Computed values

- TaPtAl$_2$ intermetallic (space group I4/mmm, #139): DFT (PBE) volumetric mass density 11.20 g cm⁻³, mean nearest-neighbour (NN) spacing 2.815 Å, a-axis lattice constant 4.022 Å, c-axis lattice parameter 7.878 Å, mean bond length between the Pt site and its 12 nearest neighbours 2.825 Å
- LaIr3Ge2 (space group P6/mmm), -1.5% uniaxial strain along [1-100]: DFT (r2SCAN) (remark: without LO-TO splitting) maximum zone-center phonon frequency (no LO-TO splitting) 268 cm⁻¹
- Ba2TiSnO6 (space group P4mm): DFT (PBEsol) (remark: doubtful: it includes the strain energy of another functional's geometry) E$_{form}$ -2.74 eV per atom
- cadmium mercury zinc selenide (CdHg$_4$ZnSe$_6$) (space group Cm, #8): DFT (PBEsol) volumetric mass density 7.313 g cm⁻³, mean nearest-neighbour (NN) spacing 2.560 Å, a-axis lattice constant 7.394 Å, lattice parameter b 12.80 Å, c-axis lattice parameter 7.399 Å, conventional unit-cell parameter β 109.4 degrees
- mercury sulfide (HgS) (space group P6$_3$mc, #186): DFT (PBE) volume per atom 26.9 Å³/atom [observed: HgS (F-43m): volume 25.05 Å³/atom (diffraction)]
- lanthanum iron aluminum oxide (La$_3$FeAl$_2$O$_9$) (space group P4/mmm, #123), pressurized to 4 GPa: DFT (PBEsol) volume per atom 10.7 Å³/atom
- yttrium scandium aluminum nitride (YSc$_6$AlN$_8$) (space group Pmm2, #25), strained +3% in shear between [001] and [100]: DFT (PBE) strain energy E$_s$ 3.769 meV atom⁻¹, τ 3.483 GPa
- potassium vanadium sulfide (KVS$_2$) (space group R3m, #160): SevenNet-0 (machine-learned potential) volume per atom 20.8 Å³/atom